First-principles data

Calculations on Ge1 N4 Sn2 (P2_1/m) with PET-OMAD-S (machine-learned potential) yield a volume of 15 Å³ per atom.

With DFT-r2SCAN, we obtain for Cr1 Cs3 F6 (Fm-3m) a net moment of 0.3 μB per atom.

Calculations on Ba1 Eu1 Si4 (P-3m1) with PET-OMat-S (machine-learned potential) yield a shear modulus (Hill average) of 30.39 GPa, a Young's modulus (Hill average) of 76.93 GPa, an elastic constant C11 of 102.1 GPa, an elastic constant C12 of 55.63 GPa, an elastic constant C13 of 29.03 GPa and an elastic constant C33 of 75.75 GPa.

Calculations on Al2 As1 B2 N3 (P3m1) with PBE+D3(BJ) yield a density of 3.027 g/cm³, a mean distance to the nearest neighbour of 1.806 Å, a lattice constant a of 2.897 Å, a lattice constant c of 29.07 Å and a mean distance from the As site to its 3 nearest neighbours of 2.344 Å.

With PET-OMat-S (machine-learned potential), we obtain for Ag1 Al2 Ni2 (R-3m) a lowest optical phonon at the zone centre (negative if imaginary) of 57.77 cm⁻¹.

With GW (G₀W₀@PBEsol), we obtain for SnSi3C4 (P3m1) (+1.5% biaxial strain in the (0001) plane) a theoretical band gap of 1.9 eV.

With DFT-r2SCAN, we obtain for Ga1 O3 Sc1 (Cm) ((010) biaxial strain, ε = -0.8%) (remark: doubtful) a hole mass (harmonic mean over directions) of 1.952 m_e.

Calculations on As1 Sb1 Se2 Te1 (P2/m) with r2SCAN+D3(BJ) (remark: doubtful: the gap is so narrow that the bands may be inverted) yield a hole mass (harmonic mean over directions) of 0.205 m_e.

With DFT (LDA), we obtain for Ba2ZrSnO6 (P4/mmm) a theoretical smallest direct gap of 2.243 eV. Measurements on BaZr0.5Sn0.5O3 (alloy, Pm-3m) find a band gap of 4.2 eV (UV-vis diffuse reflectance at room temperature).

With r2SCAN+SOC, we obtain for Ge1 O5 W1 (I4mm) (under 20 GPa) a volume of 14 Å³ per atom.

With CHGNet 0.3.0 (machine-learned potential), we obtain for TaWTiN3 (Cm) (-0.5% uniaxial strain along [010]) an energy relative to the unstrained cell of 0.155 meV/atom and a uniaxial stress, positive in tension of -1.018 GPa.

With DFT-PBE, we obtain for ordered Hf0.5Ti0.5N (P4/nmm) a volume of 11 Å³ per atom.

Calculations on La1 Li1 P2 Sn1 (Pmmm) with WC yield a density of states within about 0.2 eV of the Fermi level of 0.300 states/eV per atom.

Calculations on a sheet of InGa5Te5Se with DFT-r2SCAN (remark: doubtful) yield an electron affinity of 3.9 eV.

Calculations on Fe2 Pd1 Pt1 (Pmmm) with DFT-PBE yield a net moment of 1.7 μB per atom.

With PET-MAD-S 1.6 (machine-learned potential), we obtain for ordered W0.75Mo0.25O3 (P4) ((100) biaxial strain, ε = -3.6%) an energy relative to the unstrained cell of 19.78 meV/atom and a mean in-plane stress, positive in tension of -6.916 GPa.

With AM05, we obtain for Ni1 Pt1 Si1 (F-43m) (under 15 GPa) a theoretical band gap of 0.0 eV. When Ni1 Pt1 Si1 (P-62m) at ambient pressure is measured, the band gap is 0 eV (metallic, no gap).

Calculations on As1 Ti1 (Fm-3m) (with the lattice vectors of ZrAs) with WC yield a theoretical band gap of 0.0 eV. Experimentally, unstrained As1 Ti1 (P63/mmc) has a band gap of 0 eV (metallic, no gap).

With PBE+U, we obtain for Ca3 Mn2 O5 (Immm) a lattice constant a of 3.284 Å, a lattice constant b of 3.949 Å and a lattice constant c of 20.40 Å.

Calculations on Cu (Fm-3m) (+1.6% uniaxial strain along [111]) with revTPSS yield a density of states within about 0.2 eV of the Fermi level of 0.295 states/eV per atom, a mean Fermi velocity of 11.01 10⁵ m/s, an energy relative to the unstrained cell of 1.663 meV/atom and a uniaxial stress, positive in tension of 3.519 GPa.

Calculations on diamond cubic Si with DFT-PBEsol (remark: without LO-TO splitting) yield a top optical phonon of 509 cm⁻¹. When it is measured, the highest zone-centre phonon is 521 cm⁻¹ (at room temperature, by Raman spectroscopy).

Calculations on Al5 Co3 (Pm) ((001) biaxial strain, ε = +2%) with DFT-PBEsol yield a volume of 13 Å³ per atom.

With DFT-PBEsol, we obtain for Nb1 O4 V1 (Pmma) (AFM stacking of FM (010) layers) a volume of 17 Å³ per atom.

Calculations on BaAgBi (P63/mmc) (at 0.5 GPa) with DFT-PBEsol (remark: without LO-TO splitting) yield a top optical phonon of 132 cm⁻¹.